Calculated properties

NbCoS₄, 2D sheet / HSE06 (remark: doubtful: the step to a band edge, which was taken from another method's bands, may not hold here) / computed smallest direct gap: 1.098 eV
CdZn3O4 (Cm), -1% uniaxial strain along [100] / GGA-PBEsol / computed smallest direct gap: 0.253 eV; vs experiment: CdZn3O4 (alloy, P63mc): band gap 2.46 eV (film, near-band-edge luminescence)
α-PbO2-type germanium dioxide / HSE06@PBE / computed smallest direct gap: 3.125 eV; vs experiment: GeO2 (rutile, P42/mnm): band gap 4.6 eV (single crystal, spectroscopic ellipsometry)
GaAl₅N₆ (P31m) / PBE0@PBE / computed smallest direct gap: 5.591 eV
Y₄AsO₄Cl (C2/m) / RPBE / computed smallest direct gap: 0.530 eV
ordered Hf₀.₅Zr₀.₅O₂ (R3̄m), at 8 GPa / PBE0@PBE / computed smallest direct gap: 6.459 eV
GaScCu₂O₄ (P3̄m1) / GW (G₀W₀@PBEsol) / computed smallest direct gap: 2.563 eV
aluminum fluoride (Pm3̄m), +2% biaxial strain in the (001) plane / GW (G₀W₀@PBE) / computed smallest direct gap: 13.00 eV; vs experiment: unstrained AlF3 (R-3c): band gap 11.0 eV (approximate value)
GeSi₂ (P3m1), -1% uniaxial strain along [0001] / r2SCANh / computed smallest direct gap: 1.857 eV
Li8ZrO6 (R-3), at 9 GPa / SCAN / computed smallest direct gap: 5.963 eV
NaInCl4 (R-3m) / rev-vdW-DF2 / computed smallest direct gap: 2.084 eV
SrCa₂P₂O₈ (R3̄m), +3.6% uniaxial strain along [0001], other dimensions held / r²SCAN / computed smallest direct gap: 5.964 eV
ordered Sn₀.₁₂₅Si₀.₈₇₅ (Amm2) / HSE06@PBE (remark: doubtful: the step to a band edge, which was taken from another method's bands, may not hold here) / computed smallest direct gap: 0.824 eV
ZrAl₂CaO₆ (P4/mmm), on the lattice of PbAl2ZrO6 / PBE0@PBE / computed smallest direct gap: 5.105 eV
Hg₂CdS₃ (P3m1), on the lattice of CdHg2Se3 / HSE06 / computed smallest direct gap: 0.649 eV
Ba₂OI₂ (Cmmm), +1% uniaxial strain along [010] / WC / computed smallest direct gap: 2.566 eV
In3PAsSb (Imm2) / HSE06 / computed smallest direct gap: 0.641 eV
SnSi2O6 (C2), +1.2% biaxial strain in the (010) plane / LDA / computed smallest direct gap: 3.228 eV
HfSnO4 (Cmmm) / GGA-PBEsol / computed smallest direct gap: 2.291 eV
ordered Sc₀.₈In₀.₂N (C2/m), +2% uniaxial strain along [100], other dimensions held / GGA-PBEsol / computed smallest direct gap: 1.279 eV
ordered BaZr₀.₇₅Hf₀.₂₅O₃ (P4/mmm) / PBE0 / computed smallest direct gap: 5.726 eV
HfSi₅N₈ (R3̄m) / GGA-PBEsol / computed smallest direct gap: 1.774 eV
Ge4SSe3 (Pm) / rev-vdW-DF2 / computed smallest direct gap: 0.987 eV
HfSn3O8 (Cmmm), at 1.5 GPa / HSE06 / computed smallest direct gap: 2.553 eV